First-principles data

r²SCAN predicts that Zn2MnBa2As2O2 (space group I4/mmm) has a volume of 19 Å3/atom. r2SCAN+rVV10 predicts that Cs2SiS3 (space group C2/m) has a volume of 32 Å3/atom. r²SCAN gives SnAg2Te2Se (space group Cc) a volume of 31 Å3/atom. rev-vdW-DF2 gives SrBiO2Br (space group Cmcm) a volume of 21 Å3/atom. In experiments on SrBiO2Br (Cmcm), the volume is 20.88 Å³/atom (diffraction). GGA-PBEsol gives CaNb2O6 (calcium metaniobate) (space group Pbcn) a volume of 12 Å3/atom. When it is measured, the volume is 12.41 Å³/atom (diffraction). r²SCAN predicts that SnCu2Tl2S4 (space group Ibam) has a volume of 23 Å3/atom. Measurements on it find a volume of 22.58 Å³/atom (175 K, diffraction). r²SCAN gives Dy5Hg2Bi (space group I4/mcm) a volume of 28 Å3/atom. HSE06 predicts that Ti(CO3)2 (space group P21/c) has a volume of 12 Å3/atom. r2SCAN0 gives CaCdO2 (space group P4/mmm) a volume of 13 Å3/atom. r²SCAN predicts that OsCs2O5 (space group Fmm2) has a volume of 24 Å3/atom. r²SCAN predicts that LiAlS2 (lithium aluminum disulfide) (space group I-42d) has a volume of 20 Å3/atom. HSE06+D3 predicts that Li6WN4 (lithium nitridotungstate) (space group P42/nmc) has a volume of 9 Å3/atom.